DFT results

Formula; Space group; Case; Functional; Remark; Result; observed
WSe3; P4/ncc; -; revTPSS; -; harmonic mean of the directional hole effective masses 1.027 mₑ; -
GaScO3; P3m1; -; r2SCAN; -; harmonic mean of the directional hole effective masses 1.057 mₑ; -
In2Al2AsSb3; Pmm2; +1.6% biaxial strain in the (100) plane; HSE06; -; calculated minimum vertical band gap 0.697 eV; -
TaNb2B2; P4/mbm; +3% biaxial strain in the (001) plane; PBE; -; calculated band-gap energy 0.0 eV; -
NaInO2; R-3m; +1% uniaxial strain along [11-20]; PBEsol; -; cell volume per atom 13 Å^3/atom; -
Al3PAsSb; P3m1; -; HSE06@PBE; -; calculated band-gap energy 1.2 eV; -
CuSbF2Br2; P4mm; -; PBE+D3; -; electronic density of states near the Fermi level (within about 0.2 eV) 0.114 states/eV per atom; -
InNbP2I2; P2/m; -; PBE+D3(BJ); -; avg. NN distance at the I site (2 neighbors) 2.861 Å; -
AgAl; Pmmn; -; EAM (force field); "doubtful: it relaxed to a cell whose proportions differ from the given one's by over 8%; without LO-TO splitting"; highest optical phonon frequency at Γ 261 1/cm; -
Sr2ZrSnO6; I4/m; +1.5% biaxial strain in the (001) plane; vdW-DF-cx; -; CBM effective mass 0.49 mₑ; -
CaMnBi2; I-4m2; -; PBEsol; -; formation energy -0.3 eV per atom; -
FeRhNi2; F-43m; -; MACE-MPA-0 (machine-learned potential); -; "C11 170.0 GPa; C12 215.0 GPa; C44 125.2 GPa"; -
cubic CsSrBr3; Pm-3m; -; PBEsol; -; calculated band-gap energy 4.2 eV; -
delafossite-type CuTaN2; -; +0.8% biaxial strain in the (10-10) plane; r2SCAN; -; "harmonic mean of the directional hole effective masses 0.354 mₑ; E(ε) − E(0) 2.318 meV atom⁻¹; average of the two in-plane principal stresses (tension taken as positive) 3.986 GPa"; -
CaPbZrTiO6; Pm; +2% biaxial strain in the (010) plane; SCAN; doubtful; CBM effective mass 1.18 mₑ; -
Ta4AlTe4Se4; F-43m; -; MACE-MPA-0 (machine-learned potential); -; "Voigt–Reuss–Hill shear modulus 28.05 GPa; aggregate Young's modulus Y (VRH) 73.27 GPa; C11 97.07 GPa; C12 45.99 GPa; C44 29.85 GPa; Poisson's ratio (Hill) 0.306"; -
HfZrN2; P4/mmm; -; PBE; -; "electronic density of states near the Fermi level (within about 0.2 eV) 0.320 states/eV per atom; average band velocity magnitude at E_F 9.806 10⁵ m/s; Voigt–Reuss–Hill shear modulus 153.5 GPa; aggregate Young's modulus Y (VRH) 384.4 GPa; C11 454.0 GPa; C12 204.7 GPa"; -
Mg3Al2O6; R3m; -; rigid-ion Morse (force field); -; cell volume per atom 10 Å^3/atom; -
Tl8TeS3Se4; P3m1; -; r²SCAN+D3(BJ); -; "crystal density 7.326 g/cc; average distance from each atom to its closest neighbor 2.704 Å; a-axis lattice constant 4.138 Å; length of lattice vector c 33.24 Å; avg. NN distance at the Tl site (4 neighbors) 2.740 Å"; -
Na2MnCl4; Pbam; -1.5% uniaxial strain along [001]; PBE; -; "largest single-site spin moment (m_max) 4.463 Bohr magnetons; E(ε) − E(0) 0.681 meV atom⁻¹; uniaxial stress (tension positive) -0.575 GPa"; -
RuTe2; Pa-3; -; LDA; doubtful; "Voigt–Reuss–Hill shear modulus 86.07 GPa; aggregate Young's modulus Y (VRH) 212.0 GPa; C11 274.5 GPa; C12 60.20 GPa; C44 74.31 GPa; Poisson's ratio (Hill) 0.232"; -
AgCu2Sn; P-6m2; +1.6% biaxial strain in the (0001) plane; r2SCAN; -; ε_zz (z normal to the (0001) plane) -1.425 %; -
Ta2Si; I4/mcm; +2% biaxial strain in the (100) plane, other dimensions held; LDA; -; "density of states at the Fermi energy 0.543 states/eV per atom; E(ε) − E(0) 19.45 meV atom⁻¹; average of the two in-plane principal stresses (tension taken as positive) 9.555 GPa"; -
ZrGeTe4; Cmc21; -; PET-MAD-S 1.6+D3(BJ) (machine-learned potential); -; cell volume per atom 30 Å^3/atom; volume = 29.04 Å³/atom (150 K, diffraction)